Calculated properties

1. LiBi2O5(OH) [P1]: r2SCAN+rVV10 atomic volume 12.5 A^3/atom
2. H2Br3 [P-1]: r2SCAN+rVV10 atomic volume 24.0 A^3/atom
3. Na2CrCl4 [P21/c]: r2SCAN+U atomic volume 22.5 A^3/atom [lab value: volume = 22.69 Å³/atom (diffraction)]
4. EuRe2O8 [P-3m1]: r2SCAN+rVV10 atomic volume 15.9 A^3/atom
5. CsC6P [C2/m]: r2SCAN+rVV10 atomic volume 17.9 A^3/atom
6. GdCu3 [Cmcm]: GGA-PBE atomic volume 16.7 A^3/atom
7. Ti3S2Br6 [P-3m1]: r2SCAN+rVV10 atomic volume 24.5 A^3/atom
8. Co3Fe3O8 [C2/m]: r2SCAN meta-GGA atomic volume 10.1 A^3/atom
9. CuSiO2F2 [P21/m]: r2SCAN+rVV10 atomic volume 12.4 A^3/atom
10. Gd2MgSeS3 [R-3m]: r2SCAN meta-GGA atomic volume 26.1 A^3/atom
11. ordered Hg0.5Cd0.5P2N4 [C2]: r2SCAN meta-GGA atomic volume 11.3 A^3/atom
12. CuMn2InSe4 [P42/nmc]: GGA-PBE atomic volume 27.3 A^3/atom